Compound	Space group	System	Theory	Theoretical band gap [eV]	lab value
orthorhombic Ba₂VO₃H	Immm	12 GPa	HSE06	2.8	-
tetragonal intermetallic Nb₄Cr₂IrRh	P4/mmm	-	r2SCAN	0.0	-
rhombohedral titanium platinum nickel silicide (Ti₂PtNiSi₂)	R3m	under uniaxial strain of +1.2% in the [112̄0] direction	HSE06	1.3	-
trigonal Gd₂S₂Te	P3̄m1	lattice fixed to that of Ac₂S₂Te	HSE06	2.1	-
Zn3Pb5Se4Te4	Cm	on the lattice of Zn3Hg5Se4Te4	HSE12	1.0	-
trigonal intermetallic Ni₂InSn₂	P3m1	-	OFR2	0.0	-
cubic barium tin oxide (Ba₆SnO₈)	Fm3̄m	under biaxial strain of +3% in the (001) plane	PBEsol	1.4	-
LiLuNiSn	F-43m	-	HISS	0.5	-
cubic TlMnF₃ (thallium manganese fluoride)	Pm3̄m	under uniaxial strain of +2% in the [001] direction	mBJ	3.7	-
cubic intermetallic YScZnIn	F4̄3m	-	LDA	0.0	-
tetragonal intermetallic PtNi₄Al₅	P4/m	under biaxial strain of -3% in the (001) plane	WC	0.0	-
triclinic niobium vanadium oxide (NbV₃O₁₀)	P1	3 GPa	HSE06	3.1	-
Na4ZnSb2	R-3m	-	r2SCAN	1.2	-
triclinic C₅H₄P₂O₃Se₂	P1̄	2 GPa	HSE06+D3	2.3	-
rhombohedral strontium magnesium niobium oxide (SrMg₂Nb₂O₈)	R3m	-	r2SCAN	4.2	-
L12 YPd₃	-	lattice fixed to that of NpPd₃	HSE06	0.0	unstrained YPd3 (Pm-3m): band gap 0 eV (a metal, no gap)
rhombohedral GeBi₂Te₄	R3m	ordered, space group R3m, 20% unlike pairs	HSE06	0.6	GeBi2Te4 (alloy, R-3m): band gap 0.18 eV (10 K, photon-energy-dependent ARPES)
Rh5Ag3	Pmm2	-	PBEsol+DMFT	0.0	-
triclinic C₁₆H₁₁BrO	P1	-	GW (G0W0@r²SCAN)	4.1	-
monoclinic C₁₀H₆O₆	C2/c	1 GPa	evGW0@r²SCAN	4.9	-
rhombohedral intermetallic RuCo₃Ag	R3m	4 GPa	PBEsol+DMFT	0.0	-
SrPbF6	R-3	-	WC	3.9	-
rhombohedral intermetallic Ta₃Ti₃Ir₂	R32	-	HSE06	0.0	-
HfSn2ZrSe8	P3m1	-	LDA	0.3	-